DFT results

Formula	Space group	Case	expt.	Method	Result
CsY₅S₈	No. 12	-3.6% (001) biaxial strain	-	r2SCAN	computed smallest direct gap 2.513 eV
SrPbPI	No. 25	-	-	HISS	computed smallest direct gap 1.853 eV; median energy of the optical transitions 4.533 eV
As₄S₃Te₃	-	2D form, +1.5% in-plane biaxial strain	-	HSE06@PBE	computed smallest direct gap 1.437 eV
CTe2	Pbcn	+1.6% biaxial strain in the (001) plane, other dimensions held	-	HSEsol	computed smallest direct gap 1.676 eV; hole mass (harmonic mean over directions) 0.520 m_e
titanite-type CaGe2O5	C2/c	+2.4% biaxial strain in the (100) plane	-	r²SCAN0	computed smallest direct gap 5.208 eV
HfSn2PtS8	P3m1	+3.6% biaxial strain in the (0001) plane, other dimensions held	-	B1WC	computed smallest direct gap 2.225 eV; median energy of the optical transitions 5.429 eV
GaAl4AsSb4	Imm2	at 4 GPa	-	revTPSS	computed smallest direct gap 0.796 eV
SrTa₄O₁₁	No. 182	at 4 GPa	-	ωB97X	computed smallest direct gap 10.41 eV
Ca₂NbN₃	No. 15	-2% (010) biaxial strain	-	HSE06	computed smallest direct gap 3.423 eV
Sn₂H₂Cl₄	No. 14	at 0.5 GPa	-	DD-RSH-CAM	computed smallest direct gap 5.653 eV
C₆H₄F₈N₂O₆	No. 2	-0.8% (100) biaxial strain	-	r²SCAN+rVV10	computed smallest direct gap 4.808 eV
delafossite CuGaO₂	No. 166	strained +2.25% in shear between [11̄00] and [0001]	unstrained CuGaO2 (Pna21): band gap = 1.47 eV (powder, diffuse reflectance absorption edge)	PBEsol+D3	computed smallest direct gap 1.645 eV
AgAlSe₂	No. 115	+3% (001) biaxial strain	unstrained AgAlSe2 (I-42d): band gap = 2.55 eV	HSEsol	computed smallest direct gap 1.543 eV; median energy of the optical transitions 6.243 eV
In₂HfBr₂I₄	No. 12	(100) plane strained biaxially by +3%, remaining dimensions unchanged	-	HSE12s	computed smallest direct gap 2.928 eV
cubic ScPb₂TaO₆	-	-	-	BEEF-vdW	computed smallest direct gap 2.694 eV
YVSe₄	No. 88	-	-	HSE06	computed smallest direct gap 0.939 eV; hole mass (harmonic mean over directions) 1.234 m_e
Zn₃Hg₃S₄Te₂	No. 156	-	-	B3PW91	computed smallest direct gap 0.252 eV
anti-K2NiF4-type K₄OBr₂	-	+3% uniaxial strain parallel to [110]	-	GLLB-SC	computed smallest direct gap 4.406 eV
InGa₇Se₅S₃	No. 156	-	-	PBEsol+D3	computed smallest direct gap 1.056 eV
C₈H₇NO₂	No. 4	-	-	GLLB-SC	computed smallest direct gap 3.929 eV
V4Co5Sb5	I-4	-	-	HSE06	computed smallest direct gap 1.731 eV
Zr₄Se₅S₃	No. 6	-	-	HSE06+D3(BJ)	computed smallest direct gap 0.937 eV
Sr₂ZnPBi	No. 11	-	-	HSE06	computed smallest direct gap 0.817 eV
Mg4CdZnS6	P2/m	-	-	SCAN0	computed smallest direct gap 3.788 eV
Ba₄YBiO₈	No. 65	fixed Ba₄YSbO₈ cell	-	PBEsol	computed smallest direct gap 1.954 eV
Na2ScInCl6	R3	-	-	r2SCAN	computed smallest direct gap 2.793 eV
Na₂HfF₆	No. 162	-	-	HSE06	computed smallest direct gap 9.724 eV
AgSnTlS3	Cmcm	+1.6% biaxial strain in the (001) plane	-	HSE06	computed smallest direct gap 1.082 eV; median energy of the optical transitions 4.167 eV
GaBN₂	No. 156	-2% (0001) biaxial strain	-	GW (G0W0@r²SCAN)	computed smallest direct gap 4.803 eV
Ga₄AlInN₆	No. 146	(112̄0) plane strained biaxially by +2%, remaining dimensions unchanged	-	HSE06	computed smallest direct gap 2.699 eV; energy relative to the unstrained cell 12.37 meV/atom; mean in-plane stress, positive in tension 8.292 GPa
TiPt₂S₃Se₃	No. 156	+1.6% (0001) biaxial strain	-	HSEsol	computed smallest direct gap 0.811 eV
SnSSe	P63mc	+1% biaxial strain in the (0001) plane	-	HSE06	computed smallest direct gap 1.752 eV